mTASK run on ordered Ga0.25Al0.75P0.5As0.5 (Cmm2), Sn_Ga, 1 in 4 finished: calculated max. energy gap near EF = 1.945 eV, calculated electronic gap between occupied and empty levels = 0.000 eV
BLYP+U run on UBi2O6 (P-3m1), Pb_Bi, 1 in 8 finished: calculated max. energy gap near EF = 1.746 eV, calculated electronic gap between occupied and empty levels = 0.022 eV
DFT-HSE06 run on Mg4B15Ge (P1), close pair finished: calculated max. energy gap near EF = 0.325 eV, calculated electronic gap between occupied and empty levels = 0.325 eV
DFT-r2SCAN run on ordered Rb1.5K0.5ZnGe (Pm), neutral H_i, 32-atom cell finished: calculated max. energy gap near EF = 0.544 eV, calculated electronic gap between occupied and empty levels = 0.000 eV
AK13 run on KNaPdS2 (Cmc21), neutral V_Na, 50-atom cell finished: calculated max. energy gap near EF = 1.662 eV, calculated electronic gap between occupied and empty levels = 0.000 eV
DFT-HSE06 run on wurtz-kesterite Li2ZnSnS4, Pb_Li (site 1 of 2), 1 in 8 finished: calculated max. energy gap near EF = 1.580 eV, calculated electronic gap between occupied and empty levels = 0.704 eV, M_tot per cell = 1 Bohr magnetons, maximum spin magnetic moment on a single atom = 0.185 Bohr magnetons [experiment: undoped Li2ZnSnS4 (Pc): band gap 2.87 eV (powder, diffuse reflectance)]
DFT-HSE06 run on Mg2OS (Pmmn), P substituting for S, 1 in 8 finished: calculated max. energy gap near EF = 2.445 eV, calculated electronic gap between occupied and empty levels = 1.246 eV, M_tot per cell = 1 Bohr magnetons, maximum spin magnetic moment on a single atom = 0.444 Bohr magnetons
r2SCAN+rVV10 run on PbCd3Se4 (Pm), As_Se (site 1 of 4), 12.5% As finished: calculated max. energy gap near EF = 0.437 eV, calculated electronic gap between occupied and empty levels = 0.000 eV
DD-r2SCANH run on Cd3Zn4Se7 (R3), Hg_Cd, 1 in 6 finished: calculated max. energy gap near EF = 2.144 eV, calculated electronic gap between occupied and empty levels = 2.144 eV
DFT (LDA) run on BaPbHf2O6 (Amm2), neutral V_O (2-fold site), 30-atom cell finished: calculated max. energy gap near EF = 1.457 eV, calculated electronic gap between occupied and empty levels = 0.897 eV
DD-r2SCANH run on YAlO3 (R-3c), neutral Al vacancy, 40-atom cell finished: calculated max. energy gap near EF = 5.439 eV, calculated electronic gap between occupied and empty levels = 1.421 eV, M_tot per cell = 3 Bohr magnetons, maximum spin magnetic moment on a single atom = 0.393 Bohr magnetons
WC run on wurtz-stannite Cu2CdSiSe4 finished: calculated max. energy gap near EF = 0.267 eV, calculated electronic gap between occupied and empty levels = 0.267 eV
DFT-HSE06 run on barium triselenide (BaSe3) (Cmcm), As_Se (5-fold site), 1 in 24 finished: calculated max. energy gap near EF = 0.950 eV, calculated electronic gap between occupied and empty levels = 0.950 eV, M_tot per cell = 1 Bohr magnetons, maximum spin magnetic moment on a single atom = 0.318 Bohr magnetons [experiment: undoped BaSe3 (P-421m): band gap 1.6 eV (powder, optical absorption edge)]
r2SCAN+D3(BJ) run on 3R-molybdenum disulfide (R3m) finished: calculated max. energy gap near EF = 1.005 eV, calculated electronic gap between occupied and empty levels = 1.005 eV
DFT-r2SCAN run on PbCd3S4 (Cm), Cl_S (next to 3 Cd), 1 in 16 finished: calculated max. energy gap near EF = 1.522 eV, calculated electronic gap between occupied and empty levels = 0.000 eV
WC run on calcium metavanadate (CaV2O6) (C2/m), Cr_V, 25% Cr finished: calculated max. energy gap near EF = 1.622 eV, calculated electronic gap between occupied and empty levels = 0.711 eV
DD-r2SCANH run on ZnMnSiO5 (P-1) (remark: not the ground state) finished: calculated max. energy gap near EF = 3.207 eV, calculated electronic gap between occupied and empty levels = 3.207 eV, maximum spin magnetic moment on a single atom = 2.748 Bohr magnetons
TASK run on ordered Sn0.25Ge0.5Si0.25Se2 (P-4) finished: calculated max. energy gap near EF = 2.582 eV, calculated electronic gap between occupied and empty levels = 2.582 eV
evGW0@r2SCAN run on Ga4Al2N5P (R3) finished: calculated max. energy gap near EF = 3.349 eV, calculated electronic gap between occupied and empty levels = 3.349 eV
evGW0@r2SCAN run on ScAg3As2O7N (Cm), far pair (remark: doubtful) finished: calculated max. energy gap near EF = 1.555 eV, calculated electronic gap between occupied and empty levels = 1.555 eV
sX-LDA run on Zn4B6O13 (I-43m), Cd_Zn, 1 in 8 finished: calculated max. energy gap near EF = 5.036 eV, calculated electronic gap between occupied and empty levels = 5.036 eV [experiment: undoped Zn4B6O13 (I-43m): band gap 5.8 eV]
PBEsol+SOC run on pyrite platinum pernitride finished: calculated max. energy gap near EF = 1.438 eV, calculated electronic gap between occupied and empty levels = 1.438 eV
PBEsol+U run on thortveitite (scandium disilicate) finished: calculated max. energy gap near EF = 4.276 eV, calculated electronic gap between occupied and empty levels = 4.276 eV
GW (G0W0 from r2SCAN) run on Rb4SeTe (R-3m) finished: calculated max. energy gap near EF = 3.176 eV, calculated electronic gap between occupied and empty levels = 3.176 eV
DFT-HSE06 run on Al7As5Sb2 (I-4m2) finished: calculated max. energy gap near EF = 1.659 eV, calculated electronic gap between occupied and empty levels = 1.659 eV
DD-PBE0 run on gurimite (barium orthovanadate), Cr_V, 1 in 4 (remark: doubtful: the run may have ended in a false, metastable or unconverged electronic or spin state) finished: calculated max. energy gap near EF = 2.161 eV [experiment: undoped Ba3V2O8 (R-3m): band gap 3.57 eV (powder, UV-vis diffuse reflectance)]
DFT-HSE06 run on thallium cadmium chloride (TlCdCl3) (Imma) finished: calculated max. energy gap near EF = 3.491 eV, calculated electronic gap between occupied and empty levels = 3.491 eV
DFT-HSE06 run on K2RuF2Cl4 (C2/m), Cs_K, 1 in 8 (remark: doubtful) finished: calculated max. energy gap near EF = 2.228 eV
DFT-HSE06 run on wolframite-type indium vanadate (P2/c), Rh_In, 1 in 4 finished: calculated max. energy gap near EF = 2.355 eV, calculated electronic gap between occupied and empty levels = 2.355 eV
DFT-r2SCAN run on chalcopyrite magnesium silicon arsenide, Zn_Si, 1 in 10 finished: calculated max. energy gap near EF = 1.423 eV, calculated electronic gap between occupied and empty levels = 0.000 eV [experiment: undoped MgSiAs2 (I-42d): band gap 1.83 eV]
M08-HX run on As2SSe2 (C2/m), Te_Se (3-fold site), 1 in 12 finished: calculated max. energy gap near EF = 2.897 eV, calculated electronic gap between occupied and empty levels = 2.897 eV [experiment: undoped As2SSe2 (amorphous): optical gap 1.94 eV]
DFT-HSE06 run on MgSc2HfO6 (R3), neutral Sc interstitial, 40-atom cell finished: calculated max. energy gap near EF = 4.813 eV, calculated electronic gap between occupied and empty levels = 0.000 eV, M_tot per cell = 1 Bohr magnetons, maximum spin magnetic moment on a single atom = 0.184 Bohr magnetons